formula & symmetry & system & method & remark & result & experimental value \\
\hline
monoclinic Au2F8Mg & P2_1/c & Ag at the Mg position, 1 in 4 & HISS & doubtful & calculated maximum gap around the Fermi energy 3.559 eV & - \\
MoSe3TaTe & - & ultrathin sheet & HISS & - & calculated maximum gap around the Fermi energy 0.997 eV; calculated energy gap between occupied and unoccupied states 0.637 eV & - \\
HfTi2SiO8 & Cmm2 & Fe substituting for Ti (site 2 of 2), 1 in 4 & HSE06 & doubtful & calculated maximum gap around the Fermi energy 1.662 eV & - \\
Ba2ZnO3 & C2/c & C substituting for O (site 1 of 4), 1 in 12 & r2SCAN+D3(BJ)-ATM & doubtful & calculated maximum gap around the Fermi energy 1.130 eV & - \\
HfSe3 & - & neutral Se vacancy (4-fold site) in a sheet, 32-atom cell & r2SCAN & - & calculated maximum gap around the Fermi energy 0.296 eV; calculated energy gap between occupied and unoccupied states 0.000 eV & - \\
chalcopyrite magnesium silicon phosphide & - & - & DD-r2SCANH & - & calculated maximum gap around the Fermi energy 2.243 eV; calculated energy gap between occupied and unoccupied states 2.243 eV & band gap = 2.34 eV (chalcopyrite, UV-vis-NIR transmittance) \\
Sc2Se3 (scandium(III) selenide) & - & ultrathin sheet & r2SCAN+rVV10 & - & calculated maximum gap around the Fermi energy 1.787 eV; calculated energy gap between occupied and unoccupied states 1.787 eV & - \\
orthorhombic Cd2SnO4 (cadmium orthostannate) & Pbam & Zr at the Cd position, 1 in 8 & LDA & - & calculated maximum gap around the Fermi energy 0.492 eV; calculated energy gap between occupied and unoccupied states 0.000 eV & - \\